Simulation summary

compound & space group & case & functional & remark & result & measured \\
\hline
CsAuHgTe2 & Cmme & - & optB88-vdW & doubtful & electron effective mass 0.41 m_0 & - \\
ScBi2SbSe2Te4 & Pm & - & HSE06+D3(BJ) & - & electron effective mass 0.24 m_0 & - \\
Sc2PtAg & P4/mmm & - & DFT-HSE06 & - & mean Fermi speed 7.164 10⁵ m/s & - \\
ordered Cs1.5K0.5AuAs & Pm & - & DFT-HSE06 & - & electron effective mass 0.36 m_0 & - \\
W3Ge5As & C2 & - & DFT-PBEsol & - & cell volume per atom 15.1 Å³ per atom & - \\
Li2Nb2Se3S & P3m1 & +1.5% uniaxial strain along [11-20] & DFT-r2SCAN & - & cell volume per atom 17.8 Å³ per atom & - \\
ScPd5Si & P4/mmm & - & DFT-PBEsol & - & electron-phonon resistivity at 300 K 6.8 μΩ-cm & - \\
chalcopyrite-type ZnSnP2 & - & +1.6% [001] uniaxial strain & DFT (LDA) & - & min. optical phonon freq. at Γ (imag. as negative) 83.74 1/cm & - \\
ordered Al0.25Ga0.75As0.5Sb0.5 & C2 & - & MACE-MPA-0 (machine-learned potential) & - & cell volume per atom 26.5 Å³ per atom & - \\
ordered Ba0.25Ca0.75Al2 & P3m1 & - & DFT-PBEsol & - & min. optical phonon freq. at Γ (imag. as negative) 97.25 1/cm; ab-plane electron-phonon resistivity at 300 K 25.79 μΩ-cm; phonon resistivity ρ_ph parallel to c at T = 300 K 44.68 μΩ-cm; electron-phonon interaction constant lambda 0.433; electronic mean free path at T = 300 K 6.076 nm & - \\
Zr3SnO & Pm-3m & - & rSCAN & - & density of electronic states g(E) within roughly 0.2 eV on either side of the Fermi level 1.362 states/eV per atom & - \\
NaAgLiSb & P63mc & - & DFT-r2SCAN & doubtful: the cell and its end members may not have kept one structure & ΔE_mix vs. P63/mmc Na2LiSb and P63/mmc Ag2LiSb -5.352 meV/atom & - \\
ordered Al0.25In0.25Ga0.5As0.75Sb0.25 & Amm2 & - & DFT-HSE06 & - & heat of formation -0.36 eV/atom & - \\
Hf3Sn & Pm-3m & - & PBEsol+SOC & - & mean Fermi speed 2.965 10⁵ m/s & - \\
ZnTe & P6_3/mmc & - & DFT-HSE06 & - & computed band gap 0.00 eV & ZnTe (F-43m): band gap 2.39 eV (2 K) \\
Co5Al2 & R-3m & - & DFT-HSE06 & doubtful & heat of formation -0.38 eV/atom & - \\
BaPbF4 & P4/mmm & - & DFT (LDA) & doubtful: it includes the strain energy of another functional's geometry & heat of formation -3.33 eV/atom & - \\
CsNbO3 & R3m & - & DFT-HSE06 & - & min. optical phonon freq. at Γ (imag. as negative) 147.7 1/cm & - \\
Pt2InF8 & C2/m & +3% equibiaxial strain in (010), other strain components zero & DFT-HSE06 & - & computed band gap 0.00 eV & - \\
Ag4Al & Immm & under 5 GPa pressure & DFT-HSE06 & - & computed band gap 0.00 eV & - \\
MgSiP2O8 & C2/m & - & B3PW91 & - & computed E_g (direct) 7.400 eV & - \\
Li2PbBr4 & C2/m & - & PET-MAD-S 1.6 (machine-learned potential) & - & K_0 16 GPa & - \\
VS2 & R-3m & (0001) plane strained biaxially by -0.8% & r2SCAN+rVV10 & - & magnetization M 0.25 μ_B/atom & - \\
Sr2HgI4 & R-3m & constrained to the Ca2HgI4 lattice & r2SCAN+rVV10 & - & min. optical phonon freq. at Γ (imag. as negative) 20.74 1/cm & - \\